Task: estimate the r2SCAN meta-GGA result for monoclinic Hf₂VN₄ (hafnium vanadium nitride) in C2/m, No. 12.
Answer: heat of formation -1.60 eV per atom

As measured, SnSe2 (P-3m1) has a formation enthalpy of -124.7 kJ/mol (298 K).
Task: estimate the r²SCAN+rVV10 result for orthorhombic SnSe₂ (tin selenide) in Ibam, No. 72 (no spin).
Answer: heat of formation -0.33 eV per atom

Task: estimate the r2SCAN meta-GGA result for Fe3Pt in P4/mbm.
Answer: heat of formation -0.17 eV per atom

Q: What does r²SCAN+rVV10 give for triclinic Bi₂PN in P-1, No. 2?
A: The heat of formation is -0.14 eV per atom.

Task: estimate the r2SCAN meta-GGA result for AgTeOF5 in C2/c.
Answer: heat of formation -1.78 eV per atom

Task: estimate the r2SCAN meta-GGA result for monoclinic PtInSi₂ (platinum indium silicide) in P2₁/m, No. 11.
Answer: heat of formation -0.36 eV per atom

Task: estimate the r²SCAN+rVV10 result for Zr2PtSb4 in Pm.
Answer: heat of formation -0.66 eV per atom

Task: estimate the r²SCAN+rVV10 result for triclinic SnWO₃ (tin tungsten oxide) in P-1, No. 2 (no spin).
Answer: heat of formation -1.80 eV per atom

Task: estimate the r²SCAN+rVV10 result for tetragonal Bi₃NbO₅ (bismuth niobium oxide) in I4mm, No. 107.
Answer: heat of formation -1.62 eV per atom

Q: What does r²SCAN+rVV10 give for tetragonal Y₂O₂Se in I4/mmm, No. 139?
A: The heat of formation is -3.42 eV per atom.

Q: What does optB86b-vdW give for hexagonal Ti-Cd compound TiCd₂ in P6/mmm, No. 191?
A: The heat of formation is 0.07 eV per atom.

Task: estimate the r2SCAN meta-GGA result for orthorhombic BaAg₃P (barium silver phosphide) in Cmcm, No. 63.
Answer: heat of formation -0.29 eV per atom

Q: What does r²SCAN+rVV10 give for monoclinic TiRu₂P₃ (titanium ruthenium phosphide) in P2₁/c, No. 14?
A: The heat of formation is -0.83 eV per atom.

Task: estimate the B3LYP result for cubic SrLaAlTiO₆ in F-43m, No. 216.
Answer: heat of formation -3.51 eV per atom

Q: What does r2SCAN meta-GGA give for hexagonal RbKBa₅MgFe₄W₂O₁₉ in P6₃mc, No. 186?
A: The heat of formation is -2.51 eV per atom.

Task: estimate the r2SCAN meta-GGA result for Sr2Ga3Si4 in P21/m.
Answer: heat of formation -0.35 eV per atom

Q: What does r²SCANh give for monoclinic Fe₂VO₅ (iron vanadium oxide) in C2/c, No. 15?
A: The heat of formation is -2.08 eV per atom.

Q: What does r²SCANh give for tetragonal BaInGaO₄ (barium indium gallium oxide) in I-4, No. 82?
A: The heat of formation is -2.17 eV per atom.

Task: estimate the DFT (PBEsol) result for tetragonal Ni₉Ge (nickel germanide) in P4/m, No. 83.
Answer: heat of formation -0.11 eV per atom

Task: estimate the r²SCAN+rVV10 result for hexagonal LiSrLaAs₂ (lithium strontium lanthanum arsenide) in P6₃mc, No. 186.
Answer: heat of formation -1.44 eV per atom

Q: What does r2SCAN meta-GGA give for hexagonal BaYO(BO₃) in P-62m, No. 189?
A: The heat of formation is -3.30 eV per atom.

Q: What does r²SCAN+rVV10 give for trigonal Mn₃RuGaSb₅ (manganese ruthenium gallium antimonide) in P3m1, No. 156?
A: The heat of formation is -0.14 eV per atom.

Task: estimate the r2SCAN meta-GGA result for orthorhombic Li₂Cu₂O₃ (lithium copper oxide) in Cmcm, No. 63.
Answer: heat of formation -1.17 eV per atom

Task: estimate the r²SCAN+rVV10 result for trigonal PtSi₂As₄ in P-3, No. 147.
Answer: heat of formation -0.25 eV per atom

Q: What does r²SCAN+U give for NiHf2O5 in P21/c?
A: The heat of formation is -3.18 eV per atom.

Q: What does DFT (PBEsol) give for cubic Sc-Hf-Ni compound Sc₅Hf₃Ni₈ in Pm-3m, No. 221?
A: The heat of formation is -0.47 eV per atom.

Q: What does r2SCAN meta-GGA give for rhombohedral Ru₇Si₈ (ruthenium silicide) in R3, No. 146?
A: The heat of formation is -0.58 eV per atom.

Q: What does HSEsol give for monoclinic Li₄HgS₃ (lithium mercury sulfide) in Cc, No. 9?
A: The heat of formation is -1.09 eV per atom.

Q: What does r2SCAN meta-GGA give for tetragonal Mn₄Ge (manganese germanide) in I4/m, No. 87?
A: The heat of formation is -0.13 eV per atom.

Task: estimate the r2SCAN meta-GGA result for tetragonal Ba₃P₂F₄ in P4/mmm, No. 123.
Answer: heat of formation -3.03 eV per atom

Experiment gives Mo2N (I41/amd) a formation enthalpy of -69.61 kJ/mol (powder, 298 K, combustion calorimetry).
Task: estimate the r2SCAN meta-GGA result for tetragonal Mo₂N.
Answer: heat of formation -0.32 eV per atom

Task: estimate the r²SCAN+rVV10 result for monoclinic BiPtTiO₆ (bismuth platinum titanium oxide) in P2₁/c, No. 14.
Answer: heat of formation -1.71 eV per atom